Calculated properties

Calculations on hcp rhodium with WC (remark: without LO-TO splitting) yield a maximum zone-center phonon frequency (no LO-TO splitting) of 245 cm-1.
With PBEsol, we obtain for Ba2ZrSnO6 (P4/mmm) (+1.2% biaxial strain in the (001) plane) (remark: without LO-TO splitting) a maximum zone-center phonon frequency (no LO-TO splitting) of 729 cm-1.
Calculations on tetragonal hafnium oxide (-2% strain applied along the [001] axis) with PBEsol (remark: doubtful; without LO-TO splitting) yield a maximum zone-center phonon frequency (no LO-TO splitting) of 686 cm-1. In the lab, unstrained HfO2 (P21/c) shows a highest zone-centre phonon of 773 cm⁻¹ (Raman scattering).
Calculations on hexagonal Cu3S2Se (P-6m2) with MACE-MPA-0 (machine-learned potential) (remark: without LO-TO splitting) yield a maximum zone-center phonon frequency (no LO-TO splitting) of 322 cm-1.